## orthorhombic CaCoAuSiGe (Imm2), 1/1 SL
DFT-PBEsol results
Poisson's ratio (Hill): 0.293
aggregate compressional wave velocity VP: 4.700 km/s
transverse acoustic velocity vT in polycrystalline form: 2.545 km/s
Debye temperature (elastic): 328.2 K

## FeCoRuGe (F-43m), 1 + 1 superlattice
DFT-PBEsol results
Poisson's ratio (Hill): 0.341
aggregate compressional wave velocity VP: 5.858 km/s
transverse acoustic velocity vT in polycrystalline form: 2.879 km/s
Debye temperature (elastic): 418.0 K

## rock-salt TaC (Fm-3m)
DFT-PBEsol results
Poisson's ratio (Hill): 0.226
aggregate compressional wave velocity VP: 6.690 km/s
transverse acoustic velocity vT in polycrystalline form: 3.980 km/s
Debye temperature (elastic): 591.0 K
experiment: Poisson's ratio = 0.24 (experiment of Brown et al. 1966), Debye temperature = 572 K (NaCl type, from elastic constants)

## LiTaFeSn (F-43m)
MACE-MPA-0 (machine-learned potential) results
Poisson's ratio (Hill): 0.291
aggregate compressional wave velocity VP: 5.380 km/s
transverse acoustic velocity vT in polycrystalline form: 2.922 km/s
Debye temperature (elastic): 401.3 K